First-principles data

According to r2SCAN+rVV10, TaCo2Al (Fm-3m, No. 225) has a density of states within about 0.4 eV of the Fermi level of 0.208 states/eV per atom, a spin polarisation near the Fermi level of 97.52 % and a largest spin moment on one atom of 1.172 μB. As measured, it has an ordered moment of 0.75 μB (for Co).